{"compound": "Mn6Mg2CN", "space_group": "P4/mmm", "method": "PET-OMat-S (machine-learned potential)", "remark": "without LO-TO splitting", "highest zone-center phonon [cm-1]": 652}
{"compound": "Al2NP", "space_group": "P3m1", "system": "+2% biaxial strain in the (0001) plane", "method": "DFT (PBEsol)", "energy relative to the unstrained cell [meV/atom]": 7.408, "mean in-plane stress, positive in tension [GPa]": 4.069}
{"compound": "Co2Ni2Cu", "space_group": "R-3m", "system": "(0001)-plane biaxial strain: -1.5%", "method": "DFT (PBEsol)", "lattice constant a [Å]": 2.416, "lattice constant c [Å]": 30.70, "density [g/cm³]": 9.594, "mean distance to the nearest neighbour [Å]": 2.416, "shortest distance from Ni to its first shell of neighbours [Å]": 2.416, "longest distance from Ni to its first shell of neighbours [Å]": 2.475}
{"compound": "InGa3S4", "space_group": "P3m1", "method": "r²SCAN+D3(BJ)", "volume [Å³/atom]": 22.6}
{"compound": "Zn3InGaO6", "space_group": "R3m", "system": "at 15 GPa", "method": "DFT (PBE)", "lattice constant a [Å]": 3.239, "lattice constant c [Å]": 40.76, "density [g/cm³]": 6.411, "mean distance to the nearest neighbour [Å]": 1.943, "shortest distance from Ga to its first shell of neighbours [Å]": 1.870, "longest distance from Ga to its first shell of neighbours [Å]": 1.959}
{"compound": "TaMoC2", "space_group": "P-3m1", "method": "PET-OMAD-S (machine-learned potential)", "elastic constant C44 [GPa]": 223.7, "Poisson's ratio (Hill average)": 0.237, "longitudinal speed of sound in a polycrystal [km/s]": 7.148, "transverse speed of sound in a polycrystal [km/s]": 4.198, "elastic Debye temperature [K]": 627.1}
{"compound": "KNaSbNbO6", "space_group": "Pmmm", "method": "DFT (PBE)", "remark": "without LO-TO splitting", "highest zone-center phonon [cm-1]": 827}
{"compound": "trigonal Te", "system": "P = 2 GPa", "method": "DFT (LDA)", "volume [Å³/atom]": 29.8, "lab value": "Te (P3121) at ambient pressure: volume = 33.99 Å³/atom (diffraction)"}
{"compound": "CoSi", "space_group": "P213", "system": "on the lattice of RhSi", "method": "DFT (PBEsol)", "shear modulus (Hill average) [GPa]": 55.37, "Young's modulus (Hill average) [GPa]": 102.9, "elastic constant C11 [GPa]": 77.20, "elastic constant C12 [GPa]": 6.44, "elastic constant C44 [GPa]": 74.77, "Poisson's ratio (Hill average)": -0.071, "lab value": "unstrained CoSi (P213): C11 = 354.3 GPa (single crystal, 6.5 K, sound velocities), C12 = 131.3 GPa (single crystal, 300 K), C44 = 118.5 GPa (single crystal, 6.5 K, sound velocities)"}
{"compound": "ScGaO3", "space_group": "P63/mmc", "system": "uniaxial [0001] strain of +2%, laterally clamped", "method": "MACE-MPA-0 (machine-learned potential)", "energy relative to the unstrained cell [meV/atom]": 3.167, "uniaxial stress, positive in tension [GPa]": 4.361}
{"compound": "Hf2N", "space_group": "P42/mnm", "system": "(110)-plane biaxial strain: -2.4%", "method": "DFT (PBEsol)", "density of states within about 0.2 eV of the Fermi level [states/eV per atom]": 0.408, "energy relative to the unstrained cell [meV/atom]": 26.49, "mean in-plane stress, positive in tension [GPa]": -12.28}
{"compound": "CsCl-type FeAl", "system": "P = 2.5 GPa", "method": "MEAM (force field)", "volume [Å³/atom]": 12.2, "lab value": "FeAl (Pm-3m) at ambient pressure: volume = 12.32 Å³/atom (diffraction)"}
{"compound": "Zn4S2SeTe", "space_group": "P3m1", "method": "SevenNet-0+D3(BJ) (machine-learned potential)", "volume [Å³/atom]": 22.4}
{"compound": "Mg3SSe2", "space_group": "P-6m2", "method": "r²SCAN+D4", "hole mass (harmonic mean over directions) [m_e]": 0.607}
{"compound": "BaSnN3", "space_group": "Pm-3m", "method": "DFT (r2SCAN)", "density of states within about 0.2 eV of the Fermi level [states/eV per atom]": 1.125}
{"compound": "Ga5InN6", "space_group": "P3m1", "system": "+0.5% biaxial strain in the (0001) plane", "method": "r²SCAN+rVV10", "hole mass (harmonic mean over directions) [m_e]": 0.597, "energy relative to the unstrained cell [meV/atom]": 0.737, "mean in-plane stress, positive in tension [GPa]": 1.958}
{"compound": "Ni2SeTe", "system": "sheet", "method": "DFT (PBEsol)", "remark": "doubtful", "work function [eV]": 4.92}
{"compound": "NaLiAu2Ge2", "space_group": "Imm2", "system": "(100)-plane biaxial strain: +0.8%", "method": "DFT (r2SCAN)", "density of states within about 0.2 eV of the Fermi level [states/eV per atom]": 0.256, "energy relative to the unstrained cell [meV/atom]": 0.426, "mean in-plane stress, positive in tension [GPa]": 0.525}
{"compound": "CuAlTe2", "space_group": "P3m1", "method": "rSCAN", "remark": "doubtful: it includes the strain energy of another functional's geometry", "formation energy [eV/atom]": -0.34}
{"compound": "Mg4Zn3O7", "space_group": "R-3m", "system": "(0001)-plane biaxial strain: -1.2%", "method": "MACE-MPA-0 (machine-learned potential)", "energy relative to the unstrained cell [meV/atom]": 3.153, "mean in-plane stress, positive in tension [GPa]": -4.321}
{"compound": "Zr3Ti4N7", "space_group": "Immm", "system": "(100)-plane biaxial strain: -1%", "method": "PET-OMat-S (machine-learned potential)", "volume [Å³/atom]": 10.6}
{"compound": "YScSi2O7", "space_group": "C2", "system": "uniaxial [100] strain of +2%, laterally clamped", "method": "PBE+D3(BJ)-ATM", "energy relative to the unstrained cell [meV/atom]": 4.365, "uniaxial stress, positive in tension [GPa]": 5.633}
{"compound": "SiGe", "space_group": "Pmm2", "system": "+3% equibiaxial strain in (001), other strain components zero", "method": "PET-MAD-S 1.6 (machine-learned potential)", "energy relative to the unstrained cell [meV/atom]": 20.03, "mean in-plane stress, positive in tension [GPa]": 4.692}
{"compound": "B-phase VO2", "system": "[010], [001] shear strain component = +1.8%", "method": "DFT (PBE)", "density of states within about 0.4 eV of the Fermi level [states/eV per atom]": 0.384, "spin polarisation near the Fermi level [%]": 95.17, "largest spin moment on one atom [μB]": 1.271}
{"compound": "MnAuSb", "space_group": "P4/nmm", "method": "r²SCAN+rVV10", "remark": "not the ground state", "density of states at the Fermi level [states/eV per atom]": 0.465, "spin polarisation near the Fermi level [%]": -8.98, "largest spin moment on one atom [μB]": 4.240, "lab value": "MnAuSb (F-43m): ordered moment = 4.2 μB (for Mn)"}
{"compound": "BaCaTi2O6", "space_group": "Fm-3m", "method": "HSEsol", "calculated band gap [eV]": 3.28}
{"compound": "ZrTiSi2", "space_group": "Pmn21", "system": "uniaxial strain ε = -4.5% along [010]", "method": "DFT (r2SCAN)", "energy relative to the unstrained cell [meV/atom]": 20.37, "uniaxial stress, positive in tension [GPa]": -8.730}
{"compound": "Sn2TiTaO6", "space_group": "Pmm2", "system": "(001)-plane biaxial strain: +1%", "method": "DFT (PBEsol)", "density of states within about 0.2 eV of the Fermi level [states/eV per atom]": 0.346, "energy relative to the unstrained cell [meV/atom]": 2.280, "mean in-plane stress, positive in tension [GPa]": 3.189}
{"compound": "RbB3C5", "space_group": "Amm2", "method": "DFT (PBEsol)", "density [g/cm³]": 2.209, "mean distance to the nearest neighbour [Å]": 1.644, "lattice constant a [Å]": 5.713, "lattice constant b [Å]": 4.910, "lattice constant c [Å]": 9.535, "mean distance from the Rb site to its 12 nearest neighbours [Å]": 3.237}
{"compound": "Ga6As5Sb", "space_group": "Cm", "method": "GFN1-xTB (tight binding)", "shear modulus (Hill average) [GPa]": 28.16, "Young's modulus (Hill average) [GPa]": 72.33, "Poisson's ratio (Hill average)": 0.284, "Vickers hardness (empirical estimate) [GPa]": 4.252, "longitudinal speed of sound in a polycrystal [km/s]": 4.285, "transverse speed of sound in a polycrystal [km/s]": 2.352}
{"compound": "Si3Ge2Sn", "space_group": "P3m1", "method": "DFT (r2SCAN)", "remark": "doubtful: the gap is so narrow that the bands may be crossed or inverted", "calculated smallest direct gap [eV]": 0.065}
{"compound": "NaBiF6", "space_group": "R-3", "method": "SevenNet-0 (machine-learned potential)", "formation energy [eV/atom]": -2.13}